compound & space group & case & functional & remark & calculated band-gap energy [eV] & observed \\
\hline
W (tungsten) & Im-3m & +1% equibiaxial strain in (001) & DFT-PBEsol & - & 0.00 & unstrained W (Im-3m): band gap = 0 eV (a metal, no gap) \\
LaYO3 & Cm & - & DFT-r2SCAN & - & 3.90 & - \\
ZrCdAu$_6$Se$_6$ & R3 & - & DFT-HSE06 & - & 1.18 & - \\
Ge$_2$As$_2$Te$_5$ & P-3m1 & 0.5 GPa & HSE06@PBE & doubtful: the step to a band edge, which was taken from another method's bands, may not hold here & 0.46 & - \\
TiMoS$_4$ & - & 2D form & DFT-PBEsol & - & 0.00 & - \\
α-cristobalite silica & - & - & revPBE & - & 5.69 & SiO2 (amorphous, fused silica): band gap = 9.0 eV (298 K) \\
NaKSe & F-43m & - & HSE06@PBE & - & 2.88 & - \\
tetragonal perovskite barium titanate & - & -0.75% equibiaxial strain in (100) & DFT-PBE & - & 1.77 & unstrained BaTiO3 (P4mm): band gap = 3.4 eV (bulk) \\
SnMgO$_2$ & P4mm & - & PBE+D2 & - & 1.48 & - \\
In2Ga2SSe3 & P3m1 & - & PBE+D4 & - & 0.56 & - \\
CrZrHfN$_3$ & Imm2 & 4 GPa & DFT-PBEsol & doubtful & 0.00 & - \\
Bi$_4$Nb$_3$Ta & Pmm2 & - & PBE+rVV10L & - & 0.00 & - \\
8H-silicon carbide & - & +3% equibiaxial strain in (10-10) & HSE06@PBE & - & 2.31 & unstrained SiC (8H, P63mc): band gap = 2.86 eV (indirect, exciton gap) \\
Al$_2$PAs & R3m & +2% equibiaxial strain in (0001) & HSE06@PBE & - & 2.06 & - \\
TiTaAl6 & Cmmm & +3% biaxial strain in the (010) plane, other dimensions held & DFT-r2SCAN & - & 0.00 & - \\
Ge$_2$ZrSnO$_6$ & P4/mmm & 8 GPa & DFT (LDA) & - & 1.52 & - \\
WAs2 & P63/mmc & - & DFT-PBE & - & 0.00 & - \\
RbCs$_5$Br$_6$ & P2/m & -2.4% [100] uniaxial strain & HSE06+D3(BJ) & - & 5.35 & - \\
HfTi4N5 & I4/m & +2% uniaxial strain along [001] & DFT-r2SCAN & - & 0.00 & - \\
Mo$_2$WSi$_6$ & C222 & - & HSEsol & - & 0.42 & - \\
Ge2Sc2Te5 & P3m1 & - & optB88-vdW & - & 0.00 & - \\
Zn3InAlO6 & R3m & - & DFT-PBE & - & 0.34 & - \\
CsI & Fm-3m & +3% biaxial strain in the (001) plane, other dimensions held & GW (G₀W₀@PBE) & - & 5.84 & CsI (Pm-3m): band gap = 6.0 eV (approximate, undoped) \\
WMoO2S2 & P-6m2 & +2% biaxial strain in the (0001) plane & DFT (LDA) & - & 0.00 & - \\